{"compound": "PtAs", "space_group": "P63/mmc", "system": "(11-20) surface, 5.8 Å film", "method": "PBE", "remark": "doubtful", "density of states within about 0.4 eV of the Fermi level [states/eV per atom]": 0.537}
{"compound": "CdCl2", "space_group": "R-3m", "method": "r2SCAN+D3(BJ)", "electron effective mass [m_e]": 0.38}
{"compound": "Ba2F2ClI", "space_group": "P4mm", "method": "r2SCAN", "mean electronic relative permittivity": 3.053, "long-wavelength refractive index (mean over directions)": 1.747, "birefringence (extraordinary less ordinary index)": -0.037}
{"compound": "InVO3", "space_group": "Pnma", "method": "r2SCAN", "remark": "doubtful: it includes the strain energy of another functional's geometry", "formation energy [eV/atom]": -2.17}
{"compound": "BiP", "space_group": "R3m", "system": "(11-20) surface, 8.1 Å film", "method": "SCAN", "work function [eV]": 4.08}
{"compound": "Ge2MgO6Zn", "space_group": "C2/c", "method": "PBEsol", "volume [Å³/atom]": 11.1}
{"compound": "wurtzite CdSe(11-20) surface", "space_group": "P63mc", "system": "8.6-Å-thick slab", "method": "HSE06@PBE", "ionization potential [eV]": 6.38, "measured": "CdSe (P63mc): ionisation energy = 6.65 eV"}
{"compound": "Cu5La2Ni5", "space_group": "Amm2", "method": "optB88-vdW", "density of states within about 0.4 eV of the Fermi level [states/eV per atom]": 0.534}
{"compound": "alpha-TiCl3", "space_group": "R-3", "system": "sheet, 1 layer", "method": "PBE+D3(BJ)", "work function [eV]": 5.20}
{"compound": "maslovite (BiPtTe)", "system": "Cl at the Te position, substitution level 1/8", "method": "PBEsol", "density of states within about 0.4 eV of the Fermi level [states/eV per atom]": 0.435}
{"compound": "N5Sc3Y2(110) surface", "space_group": "I4/mmm", "system": "4.7-Å-thick slab", "method": "vdW-DF-cx", "ionization potential [eV]": 2.82}
{"compound": "fluorite CdF2", "space_group": "Fm-3m", "system": "neutral Cd-site vacancy, 24-atom supercell", "method": "r2SCAN", "net spin moment of the cell [μB]": 2, "largest spin moment on one atom [μB]": 0.158}
{"compound": "α-CsCl", "space_group": "Pm-3m", "system": "(110) surface, 8.4 Å film", "method": "RPBE", "ionization potential [eV]": 5.17, "measured": "CsCl (Pm-3m): ionisation energy = 7.71 eV (photoelectric threshold)"}
{"compound": "InGa2Al2Sb5", "space_group": "R3m", "system": "(11-20) surface, 6.7 Å film", "method": "PBE", "surface energy [J/m2]": 0.47}
{"compound": "Cu4OSe", "space_group": "P-43m", "system": "(110) surface, 13.2 Å film", "method": "PBEsol+D3", "calculated band gap [eV]": 0.40}
{"compound": "cubic perovskite Br3CdCs", "method": "MACE-MPA-0 (machine-learned potential)", "volume [Å³/atom]": 36.0, "measured": "volume = 30.28 Å³/atom (diffraction)"}
{"compound": "AlGaMg3O6", "space_group": "R3m", "system": "neutral Al self-interstitial, 44-atom supercell", "method": "r2SCAN", "calculated widest gap near the Fermi level [eV]": 1.932, "calculated gap between filled and empty levels [eV]": 0.000}
{"compound": "Ge(110) surface", "space_group": "Ia-3", "system": "d_slab = 7.4 Å, hydrogen termination", "method": "PET-OMat-S (machine-learned potential)", "surface energy relative to the bulk and H2 molecules [J/m²]": 0.325}
{"compound": "MgIn2Se4", "space_group": "R-3m", "method": "PBE+D3(BJ)", "lattice constant a [Å]": 4.070, "lattice constant c [Å]": 39.58, "density [g/cm³]": 4.998, "mean distance to the nearest neighbour [Å]": 2.583, "mean spacing of the layers [Å]": 13.19, "measured": "a = 4.03, c = 39.7 Å"}
{"compound": "C2NbSi", "space_group": "R3m", "method": "PET-MAD-S 1.6 (machine-learned potential)", "lowest optical phonon at the zone centre (negative if imaginary) [cm⁻¹]": 173.3}
{"compound": "AlCuNi", "space_group": "P3m1", "system": "neutral Cu-on-Ni antisite, pure-element reservoirs, 27-atom supercell", "method": "RPBE", "remark": "doubtful: it includes the strain energy of another functional's geometry", "formation energy [eV]": 0.37}
{"compound": "Fe2Co2PdPtNi2", "space_group": "R3m", "method": "PBEsol", "density of states within about 0.4 eV of the Fermi level [states/eV per atom]": 1.264, "spin polarisation near the Fermi level [%]": -65.49, "largest spin moment on one atom [μB]": 2.777}
{"compound": "In6SSe5", "space_group": "Cm", "method": "PBE+D3(BJ)", "lattice constant a [Å]": 6.949, "lattice constant b [Å]": 12.03, "lattice constant c [Å]": 8.587, "density [g/cm³]": 5.357, "mean distance to the nearest neighbour [Å]": 2.621, "β of the conventional cell [°]": 105.5}
{"compound": "As2In3P", "space_group": "Pmm2", "system": "S at the P position, substitution level 1/4", "method": "SCAN", "remark": "doubtful: it includes the strain energy of another functional's geometry", "substitution energy [eV]": -0.07}
{"compound": "CrB-type NiZr", "method": "PBE", "formation energy [eV/atom]": -0.47, "measured": "formation enthalpy = -101 kJ/mol, or -0.5234 eV/atom (298 K, direct synthesis calorimetry)"}
{"compound": "orthorhombic PtSi", "space_group": "Pnma", "system": "neutral Si self-interstitial, Pt-rich limit, 32-atom supercell", "method": "PBE", "remark": "doubtful: it includes the strain energy of another functional's geometry", "formation energy [eV]": 6.83}
{"compound": "AlGa2Sb3(11-20) surface", "space_group": "P3m1", "system": "6.6-Å-thick slab", "method": "PW91", "ionization potential [eV]": 4.60}
{"compound": "GaInP2", "space_group": "R3m", "system": "Ge at the P position (next to 1 Ga and 3 In), 6.25% Ge doping", "method": "PBEsol", "lattice constant a [Å]": 3.990, "lattice constant c [Å]": 39.68, "mean distance from the doped site to its 4 nearest neighbours [Å]": 2.508, "change in volume per atom [%]": 0.560}
{"compound": "CdInO4Sc(11-20) surface", "space_group": "R3m", "system": "7.0-Å-thick slab", "method": "PBE", "ionization potential [eV]": 5.63}
{"compound": "Mg3ZnO4", "space_group": "C2/m", "system": "(010) surface, 7.5 Å film", "method": "PBEsol", "surface energy [J/m2]": 2.11}
{"compound": "MnFeTe2", "space_group": "P-3m1", "system": "(10-10) surface, 3.5 Å film", "method": "AM05", "work function [eV]": 4.39}
{"compound": "CdGa4As4Se", "space_group": "R3m", "system": "(11-20) surface, 8.2 Å film", "method": "PBE", "mean distance to the nearest neighbour [Å]": 2.478, "distance between the film's outermost nuclei [Å]": 6.976, "shortest distance between two atoms [Å]": 2.411}